Simulation summary

ilmenite-type SnMnO3 in R-3, at 2.5 GPa by PBEsol+U => max. atomic spin moment ms 4.585 μB
rubidium cadmium trifluoride in #221, lattice parameters set to CsCdF₃ values by hybrid DFT (HSE06) => computed E_gap 5.10 eV
WS2, sheet by DFT (PBE) => electron affinity χ 3.87 eV
Au₃Ag₃Sn₂ in #25, at a pressure of 2.5 GPa by SevenNet-0 (machine-learned potential) => volume per atom 19.5 A^3/atom
MgNd₂Cu₂ in #127, (001) plane strained biaxially by -1.6% by DFT (PBEsol) (remark: doubtful) => average DOS within approximately ±0.2 eV of the Fermi level 3.920 states/eV per atom, strain energy Es 26.96 meV/atom
InSbNP in P3m1, +2% biaxial strain in the (0001) plane, other dimensions held by PBE+D3(BJ) => computed direct gap Eg,dir 0.416 eV
Heusler TiFe₂Sn, (001) plane strained biaxially by -2.4% by PET-OMat-S (machine-learned potential) => strain energy Es 17.47 meV/atom, half-trace of the in-plane stress tensor (compression negative) -8.647 GPa
ordered Ga₀.₅Al₀.₅Bi in #156, (0001) plane strained biaxially by +1% by DFT (PBEsol) => εzz (z normal to the (0001) plane) -0.497 %
Ge3Si in P-6m2 by PET-MAD-S 1.6 (machine-learned potential) => formation energy from the elements 0.02 eV/atom
TaNb2N3 in P-62m by optB88-vdW (remark: doubtful: it includes the strain energy of another functional's geometry) => formation energy from the elements -1.40 eV/atom
pyrochlore Y₂Mn₂O₇, (001) plane strained biaxially by +0.75% by DFT (PBEsol) => volume per atom 11.0 A^3/atom [observed: unstrained Y2Mn2O7 (Fd-3m): volume 11.06 Å³/atom (298 K, diffraction)]
CoZnO3 in R-3, +1% uniaxial strain along [0001] by LDA+U => max. atomic spin moment ms 0.590 μB